| formula | space group | system | method | remark | result | measured |
|---|---|---|---|---|---|---|
| ordered Cs0.5Rb0.5AuTe | P2/m | 2 + 2 superlattice | PBEsol | doubtful | directionally averaged hole effective mass (harmonic mean) 0.606 mₑ | - |
| AgInTe2 chalcopyrite | - | - | PET-OMat-S (machine-learned potential) | - | heat of formation -0.3 eV per atom | formation enthalpy -123 kJ/mol |
| ordered In0.5Ga0.5S | - | 2D slab, two layers, parallel, S over Ga | LDA | doubtful | conduction band minimum below the vacuum level 4.6 eV | - |
| BaSrHfSnO6 | F-43m | 1 + 1 superlattice | MS2 | - | average electron effective mass 0.35 mₑ | - |
| BAlAs2 | P3m1 | - | PBEsol | - | mean atomic volume 18 A^3/atom | - |
| ordered GaAs0.5P0.5 | P-4m2 | 2 + 2 superlattice | GW (G₀W₀@PBE) | - | computed band-gap energy 1.5 eV | GaAs0.5P0.5 (alloy, F-43m): band gap 2.0 eV (300 K) |
| CoNiGeSi | Pmm2 | - | PBE | - | density of states N(E) averaged over approximately E_F ± 0.4 eV 0.478 states/eV per atom | - |
| WS2 | - | 2D slab, two layers, parallel, S over S | HSE06@PBE | - | computed band-gap energy 2.2 eV | - |
| WGeSi | I4mm | - | LDA | - | mean atomic volume 14 A^3/atom | - |
| ordered GaSe0.5S0.5 | - | 2D slab, two layers, parallel, S over Ga | r2SCAN+D3(BJ) | doubtful | conduction band minimum below the vacuum level 3.7 eV | - |
| WSSe | - | 2D slab, two layers, parallel, S over a hollow | HSE06@PBE | - | computed minimum direct band gap 1.632 eV | - |
| TaS2 | - | 2D slab | LDA | - | density of states N(E) averaged over approximately E_F ± 0.2 eV 0.732 states/eV per atom | - |